Fe6GaTl (P4/mmm) by r²SCAN → magnetic moment per atom 1.90 μB/atom
SrRuO3 (I4/mcm) by r2SCAN-L → magnetic moment per atom 0.40 μB/atom [experiment: SrRuO3 (orthorhombic perovskite, Pnma): saturation moment per atom = 0.32 μB (single crystal, magnetization)]
FeGe₂ (iron digermanide) (C2/m) by HSEsol → magnetic moment per atom 0.41 μB/atom
Mn₂Ti₃AlS₈ (R3̄m) by PBEsol+SOC → magnetic moment per atom 0.53 μB/atom
V₂SnS₄Se₂ (P3m1) by rev-vdW-DF2 → magnetic moment per atom 0.13 μB/atom
MnBiO₄ (I4₁/amd), parallel spins by r2SCAN0 → magnetic moment per atom 0.33 μB/atom
TaNi₃ (Pm3̄m), lattice fixed to that of TaRh₃ by r²SCAN → magnetic moment per atom 0.24 μB/atom
Fe₇Co₃PdNi₃ (P4mm) by r²SCAN (remark: doubtful: it relaxed to a cell whose proportions differ from the given one's by over 8%) → magnetic moment per atom 2.08 μB/atom